According to PBEsol, rocksalt nickel hydride has a lattice parameter a of 3.671 Å, a calculated density of 8.018 g/cc and a mean nearest-neighbor separation of 1.835 Å. As measured, it has a = 3.74 Å (powder, 120 K, neutron diffraction). At the SevenNet-l3i5 (machine-learned potential) level, HfZr$_{2}$TiN$_{4}$ in I-4m2, tetragonal shows a polycrystalline shear modulus in the Voigt-Reuss-Hill approximation of 128.3 GPa, an E$_{Hill}$ of 330.3 GPa, a C$_{11}$ of 495.8 GPa, a C$_{12}$ of 140.4 GPa, a C$_{13}$ of 135.3 GPa and a C$_{33}$ of 517.1 GPa. At the PBEsol level, LaIrSi3 in I4mm (+2% biaxial strain in the (001) plane, other dimensions held) shows a phonon contribution to the basal-plane electrical resistivity at room temperature of 30.31 micro-ohm cm, a phonon resistivity ρ$_{ph}$ parallel to c at room temperature of 27.42 micro-ohm cm, an electron-phonon coupling constant λ of 0.412 and a mean free path l$_{e}$ of conduction electrons at room temperature of 7.227 nm. In the lab, unstrained LaIrSi3 (BaNiSn3-type tetragonal, I4mm) shows an electron–phonon coupling constant of 0.41 (ceramic, by McMillan's formula, McMillan inversion of heat capacity data). According to WC, AlB2-type zirconium diboride has a density of states within about 0.2 eV of the Fermi energy of 0.103 states/eV per atom. According to PBEsol0, GaBP$_{2}$ in P-4m2, tetragonal (at 1.5 GPa) has a computed lowest direct band-gap energy E$_{dir}$ of 2.061 eV. At the PBEsol level, HgAs$_{2}$O$_{6}$ in P-31m, trigonal shows a polycrystalline shear modulus in the Voigt-Reuss-Hill approximation of 42.15 GPa, an E$_{Hill}$ of 114.8 GPa, a C$_{11}$ of 299.2 GPa, a C$_{12}$ of 145.8 GPa, a C$_{13}$ of 77.23 GPa and a C$_{33}$ of 154.0 GPa. According to PBEsol, hcp magnesium (+3% biaxial strain in the (0001) plane) has a density of states within about 0.2 eV of the Fermi energy of 0.436 states/eV per atom, a Fermi velocity averaged over the Fermi surface of 9.284 10⁵ m/s, an intraband plasma frequency ω$_{p}$ (isotropic average) of 7.559 eV, an intraband plasma frequency ω$_{p}$ (E ∥ ab) of 7.543 eV, a c-axis Drude plasma frequency of 7.593 eV and a direction-averaged ρλ of 9.895 10⁻¹⁶ Ω m². According to rev-vdW-DF2, graphite (C) in P63/mmc (-4.5% uniaxial strain along [11-20]) has a c-axis lattice parameter of 6.575 Å, a calculated density of 2.387 g/cc, a mean nearest-neighbor separation of 1.387 Å, a shortest center-to-vertex distance in the C coordination polyhedron of 1.387 Å, a largest C–ligand distance in the first coordination shell of 1.424 Å and a strain averaged over the two transverse directions of 0.257 %. In experiments on unstrained C (graphite (A9), P63/mmc), a = 2.46, c = 6.75 Å. In experiments on unstrained C (hex, P63/mmc), the density is 2.26 g/cm³. According to PBEsol, half-Heusler NbFeBi (remark: without LO-TO splitting) has a highest phonon wavenumber at q = 0 (without LO–TO splitting) of 250 1/cm. At the r2SCAN level, TiCuAl$_{2}$ in P3m1, trigonal shows a frequency of the lowest Γ-point optical mode (negative values denote imaginary frequencies) of 74.79 1/cm. At the PBEsol level, rocksalt zirconium nitride in Fm-3m, cubic (-3% biaxial strain in the (001) plane) shows a cell volume per atom of 11 Å³/atom. Experiment gives unstrained ZrN (Fm-3m) a volume of 11.99 Å³/atom (diffraction). According to PBE, wurtzite magnesium selenide has a computed lowest direct band-gap energy E$_{dir}$ of 2.681 eV. Experimentally, MgSe (zincblende, F-43m) has a band gap of 4.0 eV. According to PBEsol, MoWN$_{2}$ in P-6m2, hexagonal has a calculated density of 12.78 g/cc, a mean nearest-neighbor separation of 2.161 Å, a lattice parameter a of 2.844 Å, a c-axis lattice parameter of 5.709 Å and an average nearest-neighbor distance at the 6-coordinate Mo site of 2.205 Å. At the PBEsol level, TiSiC$_{2}$ in P-4m2, tetragonal (-2% biaxial strain in the (110) plane) shows a longitudinal wave speed c$_{L}$ in a polycrystal of 9.066 km/s, a speed of sound (shear waves, polycrystal) of 4.413 km/s and a θ$_{D}$ from elastic constants of 656.1 K. At the WC level, zincblende zinc selenide in F-43m, cubic (+1% uniaxial strain along [001]) shows a cell volume per atom of 22 Å³/atom. In experiments on unstrained ZnSe (F-43m), the volume is 22.55 Å³/atom (diffraction). At the r2SCAN level, magnesium orthosilicate (Mg$_{2}$SiO$_{4}$) in Fd-3m, cubic (remark: doubtful) shows a m$_{h}$* (harmonic average over directions) of 2.596 m0. At the PBEsol level, CaF2-type nickel disilicide (at 20 GPa) shows a density of states within about 0.2 eV of the Fermi energy of 0.283 states/eV per atom, a Fermi velocity averaged over the Fermi surface of 5.910 10⁵ m/s, an intraband plasma frequency ω$_{p}$ (isotropic average) of 5.309 eV and a direction-averaged ρλ of 13.39 10⁻¹⁶ Ω m². Measurements on NiSi2 (Fm-3m) at ambient pressure find a plasma energy of 4.6 eV (Drude fit to optical constants). According to AM05, In in I4/mmm (+0.5% biaxial strain in the (001) plane) has a cell volume per atom of 26 Å³/atom. When unstrained In (I4/mmm) is measured, the volume is 26.14 Å³/atom (diffraction). According to PBEsol, LT-TiPtGe (at 6 GPa) has a lattice parameter a of 5.854 Å, a calculated density of 10.45 g/cc, a mean nearest-neighbor separation of 2.535 Å, a shortest center-to-vertex distance in the Ge coordination polyhedron of 2.535 Å, a largest Ge–ligand distance in the first coordination shell of 2.535 Å and a volume change of -3.254 %. Measurements on TiPtGe (F-43m) at ambient pressure find a = 5.935 Å (powder, diffraction). At the PBE level, tetra-auricupride (AuCu) shows a cell volume per atom of 15 Å³/atom. In experiments on AuCu (P4/mmm), the volume is 14.39 Å³/atom (diffraction). At the PBEsol level, hexagonal potassium antimonide shows a frequency of the lowest Γ-point optical mode (negative values denote imaginary frequencies) of 37.05 1/cm. According to PBEsol, rocksalt barium sulfide has a m$_{e}$* of 0.41 m0. At the PBE+D3(BJ) level, GeSSe in P3m1, trigonal (-0.5% uniaxial strain along [0001]) shows an incompressibility of 40 GPa. According to rev-vdW-DF2, antiperovskite La3InN in Pm-3m has a density of states within about 0.2 eV of the Fermi energy of 0.481 states/eV per atom.